r2SCAN+rVV10 run on Ba2NiRh [R3m] finished: average Bader volume of Ba = 43.2 Å³, average Bader volume of Ni = 19.1 Å³, average Bader volume of Rh = 25.9 Å³
r2SCAN+U run on CaCuMg30O32 [P4/mmm] finished: total magnetic moment per atom = 0.0 μB per atom
DFT-r2SCAN run on Sr3ErRhO6 [R-3c] (remark: 4f levels left out) finished: ∂Eg/∂p = 15.3 meV/GPa, calculated slope of Eg versus the natural logarithm of volume = -1.82 eV, calculated direct-gap volume deformation potential aV = -2.10 eV, bulk modulus of elasticity = 119 GPa
DFT-r2SCAN run on V3Ru4Si [R-3m] finished: bulk elastic modulus = 266 GPa
r2SCAN+rVV10 run on BaHgGeSe4 [Ama2] finished: effective mass of electrons = 0.48 m_0
DFT-HSE06 run on MgIn2VO6 [P1] finished: max abs(m) in V atomic spheres = 0.77 μB
DFT-r2SCAN run on Sr3Cu4Si4 [Immm] finished: bandwidth of hyperbolic dispersion = 0.23 eV, average interband dielectric loss factor ε″ over the 800–2500 nm band = 24
DFT-r2SCAN run on defect chalcopyrite CdGa2S4 [I-4] finished: me* in the ab plane = 0.23 m_0, electron m* (∥ c) = 0.29 m_0 [measured: electron mass = 0.19 m_e (single crystal, in the basal plane, 10 K, analysis of measured exciton spectra), electron mass = 0.21 m_e (single crystal, along c, 10 K, analysis of measured exciton spectra)]
DFT-r2SCAN run on YZrB4 [Immm] finished: zz component of the Y electric-field-gradient tensor in its principal axis system = -2.18 ×10²¹ V/m², EFG asymmetry (Y) = 0.39, zz component of the Zr electric-field-gradient tensor in its principal axis system = 3.74 ×10²¹ V/m², EFG asymmetry (Zr) = 0.88, size of the Zr NMR quadrupolar coupling CQ = 15.9 MHz, position of the highest-frequency peak in the zirconium NQR spectrum = 4.29 MHz
DFT-r2SCAN run on IrZnB [P21/m] finished: total DOS at the Fermi energy calculated with SOC = 0.31 per eV per atom, E_coh (SOC) = 4.96 eV atom⁻¹
DFT-r2SCAN run on K2TeO2F4 [I4/m] finished: shear modulus G = 8.2 GPa, elastic modulus = 21.5 GPa, Poisson's ratio = 0.30, density ρ = 3.39 g cm⁻³, bulk modulus of elasticity = 18.3 GPa, universal anisotropy index (5G_V/GR + KV/KR − 6) = 0.10
DFT-r2SCAN run on Np2Rh2In [P4/mbm] finished: zz component of the Rh electric-field-gradient tensor in its principal axis system = 8.80 ×10²¹ V/m², EFG asymmetry (Rh) = 0.81, zz component of the In electric-field-gradient tensor in its principal axis system = 10.9 ×10²¹ V/m², EFG asymmetry (In) = 0.00, size of the In NMR quadrupolar coupling CQ = 203 MHz, position of the highest-frequency peak in the indium NQR spectrum = 33.9 MHz
DFT-r2SCAN run on La5Ir2Cu [I4/mcm] finished: avg. Bader charge (La) = 1.10 e, avg. Bader charge (Ir) = -1.99 e, avg. Bader charge (Cu) = -1.52 e
DFT-r2SCAN run on NiIr3 [P4/mmm] finished: avg. Bader charge (Ni) = 0.29 e, avg. Bader charge (Ir) = -0.10 e
DFT-r2SCAN run on NbZnAl2 [I-4m2] finished: average interband dielectric loss factor ε″ over the 800–2500 nm band = 17
DFT-r2SCAN run on La2Sc3 [R-3m] finished: color coordinate L* = 84, CIELAB a* = -1, b* = -1, C*ab = 2
r2SCAN+rVV10 run on AlGeTe [R-3m] finished: size of the Ge NMR quadrupolar coupling CQ = 30.4 MHz, position of the highest-frequency peak in the germanium NQR spectrum = 5.06 MHz, zz component of the Te electric-field-gradient tensor in its principal axis system = -13.6 ×10²¹ V/m², EFG asymmetry (Te) = 0.00
r2SCAN+SOC run on C12H10Br2N2 [P21/c] finished: VB spin splitting = 0.00 meV, VB spin-splitting coefficient α = 0.00 eV Å, conduction-band spin splitting = 0.00 meV, conduction-band spin-splitting constant α = 0.00 eV Å
DFT-r2SCAN run on Ce8VS17 [C2/m] finished: hole effective mass along the b axis = 5.8 m_0, hole mass 4° off the c-axis = 10 m_0, effective hole mass along a direction tilted 4° from the normal to the b–c plane = 33 m_0
DFT-r2SCAN run on HfPdCuAl [F-43m] finished: average interband dielectric loss factor ε″ over the 800–2500 nm band = 27
DFT-r2SCAN run on CrPd2Si3 [Pmc21] finished: minimum palladium–silicon bond distance d_min = 2.39 Å, minimum chromium–silicon bond distance d_min = 2.40 Å
DFT-r2SCAN run on HfZrTiPd4As4 [Pm] finished: elastic modulus c46 = 1.4 GPa
r2SCAN+rVV10 run on Y2CuInSe4 [Cmcm] finished: enthalpy of formation = -1.5 eV atom⁻¹
DFT-r2SCAN run on Ta10Al6B [P-31m] finished: enthalpy of formation = -0.4 eV atom⁻¹